Simulation summary

formula  symmetry  system  theory  remark  result  experiment
Pt₂Pd₂GeSi  Cm  +1.2% uniaxial strain along [010]  PET-MAD-S 1.6 (machine-learned potential)  -  volume per atom 16 A^3/atom  -
Pb2ZrSnO6  R3m  -  LDA  -  computed smallest direct gap 2.879 eV  -
Pb₃HfTi₂O₉  Cmmm  -  PBEsol  -  electron band mass 0.71 m_0  -
Sc₂RuFeO₆  R3  -  PBE  -  formation energy -2.2 eV atom⁻¹  -
RuIrO₄  Cmmm  -0.8% biaxial strain in the (010) plane  PBEsol  -  mean density of states in a window of roughly ±0.2 eV centred on E_F 0.459 states/eV per atom; E(ε) − E(0) 3.193 meV/atom; mean biaxial stress (tension positive) -5.927 GPa  -
InAlSe₂Te  Cm  -  PBE+D3(BJ)  -  mean density of states in a window of roughly ±0.2 eV centred on E_F 0.137 states/eV per atom  -
Ag2ZnSnS4  I-42m  -  HSE06@PBE  -  computed smallest direct gap 1.214 eV  -
Hf₂ZrTaO₈  Amm2  -4.5% uniaxial strain along [010]  PBEsol  -  a-axis lattice constant 3.659 angstrom; lattice constant b 6.814 angstrom; lattice constant c 10.30 angstrom; mass per unit volume 9.792 g/cm^3; mean NN distance 2.043 angstrom; shortest Zr nearest-neighbour distance 2.056 angstrom  -
chalcopyrite MgSiN₂  I4̄2d  -  PBEsol  -  ε_s 9  MgSiN2 (Pna21): static permittivity 10 (powder)
W₂Mo₂S₃Se₅  Pm  -  GFN1-xTB (tight binding)  -  volume per atom 18 A^3/atom  -
TiV₃O₈  P2/m  +1% biaxial strain in the (001) plane  LDA  -  mean density of states in a window of roughly ±0.4 eV centred on E_F 0.512 states/eV per atom; degree of spin polarisation around E_F 82.14 %; maximum local spin moment 1.310 μB  -
GeTa4C4Sn  P3m1  -  r2SCAN+rVV10  -  computed energy band gap 0.0 eV  -
Na3As-type Na₃Sb  -  +0.75% biaxial strain in the (0001) plane  r²SCAN  -  hole eff. mass (directional harmonic avg.) 0.343 m_0; E(ε) − E(0) 0.610 meV/atom; mean biaxial stress (tension positive) 0.439 GPa  -
HfTiS₆  -  ultrathin sheet, -1% biaxial strain in its plane  PBEsol  -  mean NN distance 2.294 angstrom; thickness between the outermost atoms 5.786 angstrom; shortest Ti nearest-neighbour distance 2.475 angstrom; longest Ti bond length in the first coordination shell 2.607 angstrom  -
Ti₂P₄S  P6̄m2  -  PBE  -  formation energy -0.1 eV atom⁻¹  -
SiSeBr₂  C2/m  -  rev-vdW-DF2  -  a-axis lattice constant 14.86 angstrom; lattice constant b 3.289 angstrom; lattice constant c 9.579 angstrom; mass per unit volume 4.225 g/cm^3; mean NN distance 2.357 angstrom; ∠(a, c) of the conventional cell 116.4 degrees  -
BaSrHf₂O₆  I4̄2m  -2% biaxial strain in the (110) plane  PBE  -  lattice strain Δd/d_0 of the (110) planes 1.148 %  -
Mg  I4/mmm  -  LDA  -  volume per atom 22 A^3/atom  Mg (P63/mmc): volume 23.24 Å³/atom (diffraction)
rhombohedral BiFeO₃  -  -1% uniaxial strain along [1-100]  CHGNet 0.3.0 (machine-learned potential)  -  E(ε) − E(0) 0.426 meV/atom; uniaxial tensile stress (negative in compression) -1.139 GPa  -
NaY₂FeO₆  R3̄  +1.5% uniaxial strain along [0001]  HSE06  -  computed energy band gap 2.8 eV  -
NaV₂O₅  Pmmn  at 3 GPa  PBEsol  -  net spin moment 0.1 μB per atom  -
Gd₂AuBi₄  P4̄m2  -  PBEsol  -  mean density of states in a window of roughly ±0.2 eV centred on E_F 0.615 states/eV per atom; degree of spin polarisation around E_F -17.79 %; maximum local spin moment 6.740 μB  -
BaSr2Sn3O9  P4/mmm  -  SevenNet-l3i5 (machine-learned potential)  -  formation energy -2.2 eV atom⁻¹  -
Al₃In  I4/mmm  -  r²SCAN  -  mean density of states in a window of roughly ±0.2 eV centred on E_F 0.422 states/eV per atom; mean Fermi velocity ⟨v_F⟩ 14.85 10⁵ m/s  -
InCrO₃  Pnma  -  PBE+U  -  a-axis lattice constant 5.441 angstrom; lattice constant b 7.719 angstrom; lattice constant c 5.256 angstrom  a = 5.354, b = 7.548, c = 5.16 Å (1.5 K, neutron powder diffraction, on the paper's own axes)
AuCu₉Ga₂  P3m1  +0.8% biaxial strain in the (0001) plane  PBE  doubtful  mean density of states in a window of roughly ±0.4 eV centred on E_F 0.322 states/eV per atom  -
CrGaO3  R32  -  PET-OMat-S (machine-learned potential)  -  volume per atom 10 A^3/atom  -
MgSnPbBr₆  P312  at 8 GPa  PBEsol  -  computed smallest direct gap 1.559 eV  -
TaMoS₄  P6̄m2  +1.5% biaxial strain in the (0001) plane  PBE+D3(BJ)  -  lattice strain Δd/d_0 of the (0001) planes -0.356 %  -
ScInN2  P3m1  -  LAK  -  electron band mass 0.23 m_0  -
YAg  Cmcm  on the lattice of CaAg  r²SCAN  -  mean density of states in a window of roughly ±0.2 eV centred on E_F 1.043 states/eV per atom; mean Fermi velocity ⟨v_F⟩ 3.405 10⁵ m/s  -
Ag₃CdNiSe₄  P4̄3m  spins alternating (111) planes  PBE  -  mean density of states in a window of roughly ±0.4 eV centred on E_F 0.727 states/eV per atom; maximum local spin moment 0.723 μB  -